DFT results

Experimentally, Ba3Si6O12N2 (P-3) has an optical gap of 5.25 eV (powder, Tauc plot with exponent 1/2, diffuse reflectance). At the HSE06 level, Ba<sub>3</sub>Si<sub>6</sub>O<sub>12</sub>N<sub>2</sub> (P-3) shows a computed band gap E<sub>g</sub> of 6.34 eV. At the r2SCAN+U level, the lithium manganese oxide Li<sub>5</sub>Mn<sub>6</sub>O<sub>12</sub> (P1) shows a computed band gap E<sub>g</sub> of 1.46 eV. According to HSE06, Sr4Hf3TiO12 (P-1) has a computed band gap E<sub>g</sub> of 4.33 eV. According to HSE06, zircon-type calcium chromate(VI) has a computed band gap E<sub>g</sub> of 3.70 eV. In the lab, Hg0.2Cd0.8Te (alloy, F-43m) shows a band gap of 1.05 eV (300 K, optical transmission). At the r2SCANh level, ordered Hg<sub>0.2</sub>Cd<sub>0.8</sub>Te (I-4) shows a computed band gap E<sub>g</sub> of 1.30 eV. At the HSE06 level, the calcium titanium nitride Ca<sub>4</sub>TiN<sub>4</sub> (P-1) shows a computed band gap E<sub>g</sub> of 2.49 eV. At the an optimally tuned hybrid with spin-orbit coupling level, RuTeSe (P2<sub>1</sub>3) shows a computed band gap E<sub>g</sub> of 0.65 eV. According to HSE06, FeCa<sub>2</sub>O<sub>3</sub>Br (P4/nmm) has a computed band gap E<sub>g</sub> of 3.88 eV. According to PBEsol, BaCuSn<sub>2</sub> intermetallic (Cmcm) has a computed band gap E<sub>g</sub> of 0.00 eV. Measurements on BaZrN2 (P4/nmm) find a band gap of 1.97 eV (polycrystal, optical absorption edge). At the optB86b-vdW level, the barium zirconium nitride BaZrN<sub>2</sub> (P4/nmm) shows a computed band gap E<sub>g</sub> of 1.04 eV. At the HSEsol level, ordered Cd<sub>0.75</sub>Zn<sub>0.25</sub>Se (P-43m) shows a computed band gap E<sub>g</sub> of 1.59 eV. At the r2SCAN level, Nb8Os (I4/mmm) shows a computed band gap E<sub>g</sub> of 0.00 eV. At the DD-r2SCANH level, anhydrite II (anhydrous calcium sulfate) shows a computed band gap E<sub>g</sub> of 10.61 eV. At the DD-r2SCANH with spin-orbit coupling level, RbLiCdTe2 (I-4m2) shows a computed band gap E<sub>g</sub> of 2.68 eV. At the DD-r2SCANH with spin-orbit coupling level, the magnesium molybdenum oxide Mg<sub>3</sub>MoO<sub>6</sub> (R3) shows a computed band gap E<sub>g</sub> of 4.71 eV. According to TASK, inverse spinel magnesium thioindate (Imma) has a computed band gap E<sub>g</sub> of 2.27 eV.